RbLi2BiBr3Cl3 in P1 (+1% biaxial strain in the (100) plane) was studied in GW (G0W0 from r2SCAN), where its computed smallest direct gap equals 5.794 eV.
tetragonal Sc₂Sr₃O₅Se in P4/mmm was studied in B3PW91, where its computed smallest direct gap equals 4.659 eV.
Within DD-r2SCANH, cubic scandium orthoniobate in F4̄3m (on the lattice of AlNbO4) is found to have a computed smallest direct gap of 8.882 eV. In experiments on ScNbO4 (P2/c), the optical gap is 4.8 eV (from a fit with excitons, not a Tauc plot, at room temperature, by diffuse reflectance, on a powder).
Within HSE03, monoclinic ZnBe₃SeTe₃ in Pm is found to have a computed smallest direct gap of 2.117 eV and a direction-averaged hole mass m_h (harmonic mean) of 0.296 m₀.
Within r2SCANh, orthorhombic CdMg₂O₃ in Pmmm is found to have a computed smallest direct gap of 3.150 eV.
monoclinic Au₂K₂RbCsSb₂ in Pm (-1.5% biaxial strain in the (001) plane, other dimensions held) was studied in vdW-DF3-opt1, where its computed smallest direct gap equals 1.029 eV.
rhombohedral NbLi₂SbO₆ in R3̄ was studied in HSE06, where its computed smallest direct gap equals 5.085 eV.
tetragonal SnCdNa₂S₄ in I4̄ (+1.12% shear strain between [110] and [001]) was studied in r2SCAN+D3(BJ), where its computed smallest direct gap equals 2.448 eV.